Formula	Space group	Case	experiment	Theory	Remark	Result
Li3Te	#221	-	-	PBEsol	-	density ρ 3.476 g/cm^3; nearest-neighbor distance averaged over all atoms 2.927 Å; unit-cell edge length a 4.139 Å; avg. NN distance at the Li site (12 neighbors) 2.927 Å
La3O4Br	#123	-	-	DD-PBE0+SOC	-	calculated bandgap 4.58 eV
La2NiRhGe6	Amm2	-	-	r2SCAN	-	ΔEf -0.72 eV per atom
TaIrRhZn	#119	+1.5% uniaxial strain along [001]	-	OFR2	-	calculated bandgap 0.00 eV
Cs5H3F2	#12	+1.2% biaxial strain in the (001) plane	-	r2SCAN+D4	-	strain energy per atom 0.758 meV/atom; half-trace of the in-plane stress tensor (compression negative) 0.339 GPa
PbLaO2F	#11	-	-	r2SCAN	-	bulk elastic modulus 44 GPa
ScAgIn2	#225	-	-	PBEsol	-	V/N 20.4 Å³ per atom
SnWMoS6	#8	-1% uniaxial strain along [010]	-	mBJ	-	calculated bandgap 0.55 eV
TaMoRu3Rh3	P-6m2	-	-	r2SCAN	-	DOS near EF (about ±0.2 eV) 0.764 states/eV per atom
PbBrI	#12	-	-	r2SCAN+rVV10	without LO-TO splitting	top zone-centre optical mode 122 1/cm
Y3AuAg2	P-3m1	-	-	PET-OMAD-S (machine-learned potential)	-	V/N 22.7 Å³ per atom
Ag4Al	Immm	at 15 GPa	-	HSE06	-	lowest ω_opt(Γ) (< 0 if imaginary) 76.66 1/cm
Sr2Ga2Al2TeS7	#8	-	-	PBEsol+D3(BJ)	-	calculated bandgap 2.72 eV
InMnSn	#129	-	-	BEEF-vdW	-	net magnetic moment μ 1.14 μ_B/atom
α-N	Pa-3	-	highest zone-centre phonon 2328 cm⁻¹ (Raman)	LDA	without LO-TO splitting	top zone-centre optical mode 2401 1/cm
Y3Rh2Ag	#123	-	-	r2SCAN+rVV10	-	ΔEf -0.71 eV per atom